compound	space group	method	remark	result	measured
ordered BeSn<sub>0.5</sub>Si<sub>0.5</sub>P<sub>2</sub>	I-4, #82	DFT (r2SCAN)	-	magnetic moment 0.00 μB/atom	-
CoBe<sub>7</sub>	Fm-3m, #225	DFT (r2SCAN)	-	magnetic moment 0.00 μB/atom	-
cupric oxide	Pnma, #62	r²SCAN+U	-	largest atomic moment 0.65 μB; magnetisation 0.00 T; lead of parallel spins over the best other order -57.9 meV per magnetic atom	CuO (C2/c): ordered moment = 0.68 μB (for Cu, roughly, at a low temperature)
Pt<sub>2</sub>AlO<sub>2</sub>	P-3m1, #164	DFT (r2SCAN)	-	density 12.93 g/cm³; energy above competing phases 174 meV/atom; states at Fermi level 0.54 per eV per atom	-
Ag7AsSe2S4	P213	hybrid DFT (HSE06)	-	calculated least direct gap 1.31 eV	-
TiRu<sub>3</sub>O<sub>8</sub>	P2<sub>1</sub>/c, #14	DFT (r2SCAN)	-	shear modulus 104 GPa; Young's modulus 276 GPa	-
Zn2TiO4	P4122	B3LYP	without LO-TO splitting	highest zone-center phonon 710 cm-1	Zn2TiO4 (alloy, Fd-3m): highest zone-centre phonon = 721 cm⁻¹ (295 K, polarized Raman)
Sr<sub>2</sub>Pb	Pnma, #62	DFT (r2SCAN)	-	volume 39.6 Å³/atom	-